half-Heusler YbPdBi(110) slab, 11.7 Å thin film by DFT-PBEsol → computed E_gap 0.00 eV
As2 Cu2 Sr1(100) slab [P4/nmm], 10.6 Å thin film by HSE12s → computed E_gap 0.00 eV [lab value: bulk As2 Cu2 Sr1 (I4/mmm): band gap = 0 eV (a metal, no gap)]